First-principles data

We ran r2SCAN+rVV10 on MnCuO2F2 (space group Cmmm, No. 65) and found that its largest atomic moment is 3.24 μB and its size of the spin polarisation at Fermi level is 100 %.
When Hf2ON2 (space group I-42d, No. 122) is calculated with r2SCAN+rVV10, the net magnetic moment is 0.00 μB/atom.
We ran G₀W₀@r2SCAN (with r2SCAN's spin-orbit coupling added) on TlNaO2 (space group R-3m, No. 166) and found that its computed least direct gap by G0W0 with spin-orbit coupling is 2.09 eV and its computed excess of the least direct gap over the band gap by G0W0 with spin-orbit coupling is 0.12 eV.
When Cs2PbSnI6 (space group R3) is calculated with HSE06, the net magnetic moment is 0.00 μB/atom.
We ran HSE06 on sodium magnesium trifluoride (space group P4/mbm, No. 127) and found that its computed least direct gap is 8.98 eV.
We ran r2SCANh on LaCsF4 (space group P4/mmm, No. 123) and found that its formation energy is -4.01 eV/atom.
We ran r2SCAN+rVV10 on tetrapotassium decachloro-μ-oxodiruthenate (space group I4/mmm, No. 139) and found that its net magnetic moment is 0.00 μB/atom.
We ran r2SCAN+rVV10 on TlLaThS4 (space group I212121) and found that its bulk modulus is 73 GPa.
We ran r2SCAN on CrRbH2O (space group Cmcm, No. 63) and found that its net magnetic moment is 0.00 μB/atom.
When beta-Zn2V2O7 (space group C2/m) is calculated with PBE, the density is 3.97 g/cm³, the energy above competing phases is 33 meV/atom and the cohesive energy is 5.19 eV/atom.
When orthorhombic germanium(II) selenide is calculated with r2SCAN+rVV10, the formation energy is -0.21 eV/atom. As measured, GeSe (Pnma) has a formation enthalpy of -50.3 kJ/mol (298.15 K, fluorine combustion calorimetry).
When Li5C3S2 (space group P-3m1, No. 164) is calculated with PBE, the shear modulus is 22 GPa and the Young's modulus is 55 GPa.
When RbZn2BO3Br2 (space group R32, No. 155) is calculated with HSE06, the formation energy is -1.88 eV/atom.
We ran PBE on SrYbAuAs (space group F-43m) and found that its formation energy is -0.93 eV/atom.
When BiNa6Sb (space group P4/nmm, No. 129) is calculated with r2SCAN+rVV10, the bulk modulus is 23 GPa.
We ran r2SCAN on AgHSe (space group Ama2, No. 40) and found that its density is 5.16 g/cm³, its energy above competing phases is 12 meV/atom and its cohesive energy is 2.64 eV/atom.
When TcTiRa2O6 (space group Amm2, No. 38) is calculated with r2SCAN, the computed least direct gap is 1.30 eV.
When MnTe2O6 (space group P2_1/c, No. 14) is calculated with PBE, the formation energy is -1.23 eV/atom.
We ran PBE on strontium metasilicate (space group P2_1, No. 4) and found that its volume is 15.1 Å³/atom. Experimentally, SrSiO3 (C2/c) has a volume of 14.92 Å³/atom (293 K, diffraction).
We ran r2SCAN on Th2MnAs2O2 (space group P-4m2) and found that its density is 8.46 g/cm³ and its cohesive energy is 6.20 eV/atom.
We ran HSE06 on Rh2MoO6 (space group P42/mnm) and found that its computed least direct gap is 0.75 eV.
We ran r2SCAN on CoSc2 (space group I4/mcm, No. 140) (non-spin-polarized) and found that its volume is 18.5 Å³/atom. When CoSc2 (I4/mcm) is measured, the volume is 19.04 Å³/atom (diffraction).
We ran r2SCAN+D4 on AlOF (space group Pmmn) (orbitals: Al F O) and found that its computed excess of a free layer's least direct gap over its band gap is 0.00 eV, its depth of a free layer's highest filled level below the vacuum's is 8.23 eV, its step in the vacuum level across a free layer is 0.00 eV, its computed excess of a free layer's band gap over the crystal's is 0.21 eV and its net moment of a free layer is 0 μB per nm².
When TlHgK (space group Pnma, No. 62) is calculated with r2SCAN, the net magnetic moment is 0.00 μB/atom.